Calculated properties

WS2 (tungsten(IV) sulfide), 2D sheet by rSCAN -> theoretical energy gap 1.9 eV
SiTi (space group #119) by PW91 -> theoretical energy gap 0.0 eV; vs experiment: SiTi (Pnma): band gap = 0 eV (metallic, no gap)
LaO6Ti2Y (space group #123), in the LaYSc2O6 lattice by DFT-HSE06 -> theoretical energy gap 0.0 eV
PS3Y4 (space group #221) by WC -> theoretical energy gap 0.0 eV
cubic BaTiO3 (space group Pm-3m) by DFT-HSE06 -> theoretical energy gap 3.0 eV; vs experiment: band gap = 3.41 eV (thermal gap from high-temperature equilibrium conductivity (above 600 C), conductivity minimum vs PO2)
ordered Ba0.5Sr0.5TiO3 (space group #160) by HSE03 -> theoretical energy gap 3.3 eV; vs experiment: Ba0.5Sr0.5TiO3 (alloy, Pm-3m): optical gap = 3.05 eV (film, spin-coated at 5500 rpm on Si(100), annealed 850 C, reflectance Tauc plot)
AlN2P, 2D sheet, +0.8% equibiaxial in-plane strain by PBE+D4 -> theoretical energy gap 1.6 eV
GeO8Si2Ti (space group #71), under biaxial strain of +2% in the (100) plane, other dimensions fixed by DFT-HSE06 -> theoretical energy gap 3.4 eV
W2CoB2 (space group Immm), +1% uniaxial strain along [100] by DFT-r2SCAN -> theoretical energy gap 0.0 eV
β-indium(II) selenide by DFT-HSE06 -> theoretical energy gap 1.0 eV; vs experiment: band gap = 1.28 eV
O5TaV (space group #65) by DFT-r2SCAN -> theoretical energy gap 0.0 eV
ordered In0.5Ga0.5Sb0.75As0.25 (space group #25) by revPBE+D3(BJ) -> theoretical energy gap 0.0 eV
ordered MoSe1.5Te0.5 (space group #156), +2.4% strain applied along the [11-20] axis by DFT-HSE06 -> theoretical energy gap 1.0 eV; vs experiment: MoSe1.5Te0.5 (alloy, P63/mmc): optical gap = 1.42 eV (1 layer, photoluminescence peak)
InGaAl2Se6 (space group R3) by GW (G0W0@PBEsol) -> theoretical energy gap 0.8 eV
SrSnO3 (space group Imma), -3% biaxial strain in the (001) plane by HSE06@PBE -> theoretical energy gap 3.7 eV; vs experiment: unstrained SrSnO3 (Pnma): band gap = 4.16 eV
PtGe (space group F-43m) by revTPSS -> theoretical energy gap 0.0 eV; vs experiment: PtGe (phase not stated): band gap = 0 eV (a metal, no gap)
Br3Li2 (space group #167), 4 GPa by DFT (LDA) -> theoretical energy gap 0.0 eV
ZrTiS4 (space group P21212) by revPBE -> theoretical energy gap 0.6 eV
Ge2STe (space group Cm), -2.25% biaxial strain in the (100) plane, other dimensions held by GW (G0W0@PBE) (remark: doubtful: the step to a band edge, which was taken from another method's bands, may not hold here) -> theoretical energy gap 0.2 eV
AlLa2O6Y (space group #156) by revPBE -> theoretical energy gap 2.7 eV
TiCl4 (space group C2/c) by DFT-HSE06 -> theoretical energy gap 3.6 eV
Bi2SeTe2, 2D sheet by HSEsol -> theoretical energy gap 1.3 eV
Li2TaNbO6 (space group R-3), at 5 GPa by HSE06@PBE -> theoretical energy gap 4.8 eV
GeNi3PdSi3 (space group #6), 16 GPa by DFT-PBE -> theoretical energy gap 0.0 eV
MgTiO3 (magnesium titanium trioxide) (space group #99) by GW (G0W0@PBE) -> theoretical energy gap 4.6 eV; vs experiment: MgTiO3 (R-3): band gap = 3.7 eV (298 K)
w-boron monoarsenide by HSE06@PBE -> theoretical energy gap 1.8 eV; vs experiment: BAs (zincblende, F-43m): band gap = 1.82 eV
ordered In0.5Ga0.5N (space group #156), (0001)-plane biaxial strain: +2% by HSE06@PBE -> theoretical energy gap 1.1 eV; vs experiment: In0.5Ga0.5N (alloy, wurtzite, P63mc): band gap = 1.75 eV (film, 295 K, optical absorption)
ordered MoSe0.5S1.5, 2D sheet, -1.6% equibiaxial in-plane strain by HSE03 -> theoretical energy gap 2.2 eV
B2HgO6Sr2 (space group #166) by DFT-PBEsol -> theoretical energy gap 1.4 eV
ordered Sn0.5Si0.5O2 (space group #3), (100)-plane biaxial strain: -1.6% by DFT-HSE06 -> theoretical energy gap 4.0 eV
1T'-molybdenum(IV) telluride, +1% strain applied along the [010] axis by DFT (LDA) -> theoretical energy gap 0.0 eV; vs experiment: MoTe2 (1T', P21/m): optical gap = 0.06 eV (monolayer, mechanically exfoliated, approximate, FTIR absorption)
SnGeTe2 (space group P4/mmm), +2% biaxial strain in the (001) plane by DFT-r2SCAN -> theoretical energy gap 0.0 eV